Computed values

LAK gives Sn7C [Cm] a density of states within about 0.2 eV of the Fermi energy of 0.237 states/eV per atom.

DFT-PBE predicts that Ba2TiPbO6 [P4/mmm] has a cell volume per atom of 15 Å³ per atom.

SevenNet-l3i5+D3(BJ) (machine-learned potential) predicts that ZrSi4C5 [R3m] has a cell volume per atom of 11 Å³ per atom.

PET-OMat-S (machine-learned potential) predicts that Ge3S2Se [I4/mmm] has an enthalpy of formation of -0.2 eV/atom.

DFT-PBEsol predicts that Cr4GaSe8 [F-43m] has a largest atomic spin magnetic moment of 0.254 Bohr magnetons.

PBE+U gives Sr2MgCr2O7 [P-421m] a cell length a of 8.287 Å and a lattice parameter c of 5.396 Å.

DFT-PBEsol gives B2 CoFe [Pm-3m] a calculated density of 8.662 g/cm³, an average nearest-neighbor distance ⟨d_NN⟩ of 2.427 Å, a cell length a of 2.802 Å and a smallest separation between any cobalt atom and another atom of 2.427 Å. When it is measured, the density is 8.2 g/cm³ (wairauite) and a = 2.856 Å (wairauite).

DFT-PBEsol predicts that Sr2GaPN4 [P4mm] has a density of states within about 0.2 eV of the Fermi energy of 0.252 states/eV per atom.

DFT-PBE predicts that inverse trirutile Cr2TeO6 (remark: not the ground state) has a cell length a of 4.595 Å, a lattice parameter c of 9.152 Å, a calculated density of 5.630 g/cm³, an average nearest-neighbor distance ⟨d_NN⟩ of 1.971 Å, a d_min(Te–first shell) of 1.966 Å and a longest center-to-vertex distance in the Te coordination polyhedron of 1.979 Å. Experimentally, Cr2TeO6 (P42/mnm) has a = 4.546, c = 9.014 Å (diffraction).

PBE+U gives Na2CrGeO5 [P21212] a cell length a of 6.496 Å, a lattice constant b of 6.818 Å and a lattice parameter c of 5.252 Å.

HSE06@PBE predicts that ordered CsSnBr1.5I1.5 [Pmmm] has a calculated minimum direct band gap of 0.921 eV. In experiments on CsSnBr1.5I1.5 (alloy, Pm-3m), the band gap is 1.56 eV (diffuse reflectance).

PET-OMat-S (machine-learned potential) predicts that Sr2SiCO6 [R32] (ε_biax = +2% in the (0001) plane) (remark: without LO-TO splitting) has a maximum zone-center phonon frequency (no LO-TO splitting) of 1336 1/cm.

PET-OMat-S (machine-learned potential) predicts that ordered In0.75Ga0.25P [R3m] has a cell volume per atom of 25 Å³ per atom.

DFT-PBEsol gives Ru2HgSi [P4/mmm] (ε_[110] = +1.2%, uniaxial) a cell volume per atom of 15 Å³ per atom.

PET-OMat-S (machine-learned potential) predicts that Na2PbGeS4 [C2/m] has an enthalpy of formation of -0.6 eV/atom.

DFT-PBEsol gives Ta2Nb3P5 [P-6m2] a cell volume per atom of 16 Å³ per atom.

PET-OMat-S (machine-learned potential) predicts that Mn3Zn2Ga [P4/mmm] has a bulk elastic modulus of 97 GPa.

rev-vdW-DF2 gives PtTe2 [P-3m1] a c-axis resistivity–mean free path product of 17.51 10⁻¹⁶ Ω m².

DFT (r2SCAN) predicts that Cd3SeTe2 [C222] (ε_biax = -3% in the (100) plane) has a strain energy of 13.04 meV/atom and a half-trace of the in-plane stress tensor (compression negative) of -2.252 GPa.

LAK gives PbSiGe2 [P3m1] a calculated bandgap energy of 0.0 eV.

DFT-PBEsol gives Fe2Co3Au3 [P4mm] an enthalpy of formation of 0.1 eV/atom.

DFT-PBE predicts that ordered CdS0.6Te0.4 [R3m] has a wavenumber of the lowest-lying optical phonon at the Brillouin zone centre (negative if imaginary) of 21.11 1/cm.

DFT-PBEsol gives Ga2PAs [R3m] a calculated bandgap energy of 0.9 eV. In experiments on GaP0.5As0.5 (alloy, F-43m), the band gap is 2.05 eV.

DFT-PBEsol predicts that a nanosheet of ordered InSe0.5S0.5 has an average nearest-neighbor distance ⟨d_NN⟩ of 2.582 Å, a geometric thickness (center to center of the outermost atoms) of 5.241 Å, a cell length a of 3.927 Å and an avg. NN distance at the In site (4 neighbors) of 2.630 Å.